r2SCAN run on Co3B (No. 62) finished: average volume per atom = 9.2 A^3/atom [experiment: volume = 9.54 Å³/atom (diffraction)]
HSE06 run on Ge7F16 (No. 9) finished: theoretical VBM–CBM gap = 5.79 eV
r2SCAN run on Ta2W4Mo (No. 166) finished: total magnetic moment per atom = 0.00 μB per atom
r2SCANh run on Sr16Ge15RuO48 (No. 225) finished: average volume per atom = 11.0 A^3/atom
r2SCAN run on TlY3N2(10-10) surface (No. 194) finished: E_surf = 1.07 J/m²
PBEsol run on Sc3SiN2(20-21) surface (No. 194) finished: E_surf = 1.60 J/m²
r2SCAN run on BaSeF (No. 12) finished: bulk modulus = 44 GPa
r2SCAN run on chalcopyrite ZnSnAs2(116) surface finished: E_surf = 0.74 J/m²
r2SCAN run on TiTaTc2(221) surface (No. 225) finished: work function Φ = 4.04 eV
r2SCAN run on MgAl2GeN4(110) surface (No. 31) finished: E_surf = 2.06 J/m²
r2SCAN+rVV10 run on K6CdBr8 (No. 225) finished: theoretical VBM–CBM gap = 3.99 eV
r2SCAN run on Mn3CoSi4 (No. 146), beryllium at an interstitial site finished: binding energy Eb of one inserted Be atom = -1.20 eV, partial atomic volume of a single added Be atom = 7.4 Å3, Be-induced change in net cell magnetic moment (one atom added) = -2.87 μB
LDA run on Mg6Cu2In(011) surface (No. 71) finished: work function Φ = 4.15 eV
PBEsol run on Zr3Si (P42/n) finished: total magnetic moment per atom = 0.00 μB per atom
r2SCAN+rVV10 run on AgAsSe (Pnma), (100) surface finished: work function Φ = 4.71 eV
r2SCAN run on CaAl2As2(10-14) surface (No. 166) finished: E_surf = 0.58 J/m²